DFT results

Crystal; Space group; Method; Formation energy per atom [eV atom⁻¹]; lab value
M'-YTaO4; P2/c; HSEsol; -3.48; formation enthalpy = -2067 kJ/mol (M' monoclinic, powder, 298 K, oxide melt solution calorimetry with literature oxide enthalpies)
tetragonal B1 Co2; I4/mcm; rev-vdW-DF2; -0.24; -
antifluorite Be2C; -; SCAN; -0.31; formation enthalpy = -117.2 kJ/mol (298 K)
α-CaSiN2; -; HSE06 hybrid DFT; -1.30; -
orthorhombic B4 O7 Pb1; Pmn21; r²SCAN, corrected for spin-orbit coupling; -2.39; formation enthalpy = -2858 kJ/mol, or -2.468 eV/atom (298 K)
Nd3Ni13B2; P6/mmm; PBE0; -0.35; -
orthorhombic LaGaO3; Pnma; DFT-LDA; -3.04; -
cubic TiC; -; OFR2; -1.02; formation enthalpy = -0.9509 eV/atom (298 K)
tetragonal Mn2Sb; P4/nmm; r²SCAN, corrected for spin-orbit coupling; -0.17; formation enthalpy = -7.8 kcal/mol (298 K)
full-Heusler Co2MnSi; -; revPBE+D3; -0.55; formation enthalpy = -169 kJ/mol (at 298 K, by direct synthesis calorimetry)
trigonal In2 S6 Zn3; P3m1; HSEsol; -0.78; -
rock salt CaTe; Fm-3m; r²SCAN+D3; -1.95; formation enthalpy = -263.6 kJ/mol (B1, 298.15 K)
monoclinic KClO3; -; revPBE; -0.61; formation enthalpy = -93.5 kcal/mol (monoclinic, 298 K)
monoclinic In2 Na2 S6 Si1; Cc; DFT (PBE); -0.86; -
monoclinic Br2 Hg3 Se2; C2/m; DFT (PBEsol); -0.35; -
orthorhombic Ba1 F4 Zn1; Cmc21; r²SCAN0; -3.52; -
cubic Cu1 F1; F-43m; PBE0; -1.04; -
alpha-CuInSe2; -; r2SCAN meta-GGA; -0.56; formation enthalpy = -200 kJ/mol, or -0.52 eV/atom
PbCl2-type BaBr2; -; r²SCAN+D3; -2.57; formation enthalpy = -754.5 kJ/mol (C23, 298 K)
orthorhombic Ca2Ge; -; BLYP; -0.69; -
211 MAX phase V2AlC; -; r²SCAN+D3; -0.59; formation enthalpy = -188.3 kJ/mol (298 K, from measured equilibrium temperature)
monoclinic Cr2 K3 P3 S12; P21/c; r²SCAN+rVV10; -0.89; -
alpha-Li3N; -; MS2; -0.40; formation enthalpy = -164 kJ/mol
Pb2Nb2O3(SeO3)4; C2/c; HSE06+D3; -1.47; -